Calculated properties

GGA-PBEsol predicts that Ag2HgI4 (P-42m, tetragonal) has a volume of 36 Å³/atom. In experiments on Ag2HgI4 (P-42m), the volume is 36.41 Å³/atom (diffraction).

GGA-PBEsol predicts that c-BN (-2% uniaxial strain along [110]) has a theoretical density of 3.567 g/cm3, an average nearest-neighbour interatomic distance of 1.545 Å, a distance from nitrogen to the closest atom in its first coordination shell of 1.545 Å, a longest N bond length in the first coordination shell of 1.563 Å and a strain averaged over the two transverse directions of 0.220 %. Experiment gives unstrained BN (cubic (β), F-43m) a density of 3480 kg/m³.

r²SCAN gives ordered Cd0.5Zn0.5S (P3m1, trigonal) a volume of 22 Å³/atom.

WC gives N2NbZr (P-6m2, hexagonal) a formation energy from the elements of -1.6 eV atom⁻¹.

GGA-PBEsol predicts that hexagonal Cl3La has a cell length a of 7.427 Å, a unit-cell edge length c of 4.312 Å, a theoretical density of 3.954 g/cm3, an average nearest-neighbour interatomic distance of 2.916 Å, a distance from chlorine to the closest atom in its first coordination shell of 2.916 Å and a longest Cl bond length in the first coordination shell of 2.931 Å. In experiments on Cl3La (P63/m), a = 7.478, c = 4.375 Å and the density is 3.79 g/cm³ (hexagonal).

GGA-PBEsol gives half-Heusler CoSbTi (F-43m, cubic) (at 8 GPa) a minimum optical phonon frequency ω_min at the Γ point (imaginary modes negative) of 257.3 cm⁻¹, a mean κ_lat (T = 300 K) of 31.94 W m⁻¹ K⁻¹ and an orientation-averaged phonon thermal conductivity at room temperature for isotopically pure material of 32.76 W m⁻¹ K⁻¹. Experimentally, CoSbTi (F-43m) at ambient pressure has a thermal conductivity of 24 W/(m K) (polycrystal, 300 K, measured total).

WC gives hcp Zn (P63/mmc) a volume of 14 Å³/atom. Experiment gives it a volume of 15.21 Å³/atom (diffraction).

GGA-PBEsol predicts that rock-salt CNb (Fm-3m, cubic) (at 6 GPa) has a λe-ph of 0.759 and an electron mean free path (EMFP) at room temperature of 4.495 nm. In the lab, CNb (rock salt, Fm-3m) at ambient pressure shows an electron–phonon coupling constant of 0.6 (powder, by McMillan's formula, specific heat and Tc with McMillan formula).